Calculated properties

r2SCAN0 run on CdZnSeTe (space group R3m) finished: theoretical lowest direct band-gap energy E_dir = 2.408 eV
optB86b-vdW run on Sc2InGaO6 (space group R3), +4.5% shear strain between [0001] and [11-20] finished: theoretical lowest direct band-gap energy E_dir = 3.926 eV
DFT-PBEsol run on tetragonal perovskite NO₂SrTa finished: theoretical lowest direct band-gap energy E_dir = 0.777 eV [expt.: optical gap = 2.2 eV (perovskite, diffuse reflectance)]
DFT-r2SCAN run on CSi9 (space group Cm), -2.4% uniaxial strain along [001] (remark: doubtful: the gap is so narrow that the bands may be crossed or inverted) finished: theoretical lowest direct band-gap energy E_dir = 0.272 eV
WC run on SrCdPF (space group P4/nmm) finished: theoretical lowest direct band-gap energy E_dir = 1.376 eV
DFT-PBEsol run on O₄ScTa (space group I4₁md, #109) finished: theoretical lowest direct band-gap energy E_dir = 3.436 eV
HSEsol run on CdPbO2 (space group P4/nmm) finished: theoretical lowest direct band-gap energy E_dir = 2.417 eV
DFT-PBEsol run on I₆K₄Pb (space group Pbam, #55), +3% uniaxial strain along [001], other dimensions held finished: theoretical lowest direct band-gap energy E_dir = 2.979 eV
HSE06@PBE run on wurtzite AlP (space group P6₃mc, #186) finished: theoretical lowest direct band-gap energy E_dir = 3.233 eV [expt.: AlP (cubic, F-43m): smallest direct gap = 3.6 eV (4.2 K, at Γ point)]
PBE+D3(BJ) run on ordered W₀.₇₅Mo₀.₂₅S₂ (space group P6̄m2, #187), -4.5% biaxial strain in the (0001) plane, other dimensions held finished: theoretical lowest direct band-gap energy E_dir = 1.845 eV [expt.: W0.75Mo0.25S2 (alloy, P63/mmc): optical gap = 1.9 eV (1 layer, reflectance contrast at room temperature)]
DFT-HSE06 run on CHfLi₄O₆ (space group C2, #5), at 16 GPa finished: theoretical lowest direct band-gap energy E_dir = 6.255 eV
DFT-PBEsol run on O₆ScY₃ (space group P3m1, #156) finished: theoretical lowest direct band-gap energy E_dir = 4.138 eV
GW (G0W0@PBE) run on SnGe3S4 (space group Pm) (remark: doubtful: the gap is so narrow that the bands may be crossed or inverted) finished: theoretical lowest direct band-gap energy E_dir = 0.117 eV [expt.: Ge0.75Sn0.25S (Pnma): smallest direct gap = 1.43 eV (nanostructure, diffuse reflectance)]
DFT-PBEsol run on InN₃Sc₂ (space group C2/m, #12) finished: theoretical lowest direct band-gap energy E_dir = 1.253 eV
DFT-PBE run on SrAl2TiO6 (space group P4/mmm) finished: theoretical lowest direct band-gap energy E_dir = 0.819 eV
DFT-r2SCAN run on cubic HfO₂ finished: theoretical lowest direct band-gap energy E_dir = 4.358 eV [expt.: HfO2 (monoclinic, P21/c): smallest direct gap = 5.61 eV (powder, 300 K, diffuse reflectance)]